Calculated properties

Crystal & Symmetry & Functional & Remark & Volume [Å3/atom] & experiment \\
\hline
palladium(II) selenite & P2$_{1}$/m, No. 11 & rev-vdW-DF2 & - & 15 & volume = 15.14 Å³/atom (193 K, diffraction) \\
WCo3Al2 & P4/mmm & DFT-PBEsol & - & 12 & - \\
U$_{4}$Co$_{3}$PtSn$_{2}$ & Amm2, No. 38 & rVV10 & doubtful & 20 & - \\
Ba$_{3}$PtPd$_{4}$Au$_{4}$ & P2, No. 3 & DFT-PBEsol & - & 21 & - \\
BaPbAl4S8 & P422 & DFT-HSE06 & - & 24 & - \\
CdAl$_{4}$SbP$_{3}$Se & Pm, No. 6 & PET-OMAD-S (machine-learned potential) & - & 23 & - \\
Cu6Ru6NbIr3 & P3m1 & DFT-PBEsol & - & 13 & - \\
Ni$_{8}$P & I4/mmm, No. 139 & DFT-r2SCAN & doubtful & 10 & - \\
NiPdTi$_{2}$ & Pm, No. 6 & MACE-MPA-0 (machine-learned potential) & - & 15 & - \\
HgZnSe2 & Cm & Stillinger-Weber (force field) & - & 25 & - \\
Pt$_{2}$AuZn & P4/mmm, No. 123 & DFT-PBEsol & - & 15 & - \\
MgS$_{2}$ & Pa$\bar{3}$, No. 205 & DFT-r2SCAN & - & 19 & - \\
CdZn$_{5}$Se$_{4}$Te$_{2}$ & P31m, No. 157 & DFT-PBEsol & - & 25 & - \\
WN & Pm-3m & r²SCAN+SOC & - & 11 & WN (P-6m2): volume = 10.23 Å³/atom (diffraction) \\
ZnCdO$_{2}$ & Cm, No. 8 & WC & - & 14 & - \\
lanthanum cobalt phosphide oxide & P4/nmm, No. 129 & DFT-PBEsol & - & 16 & - \\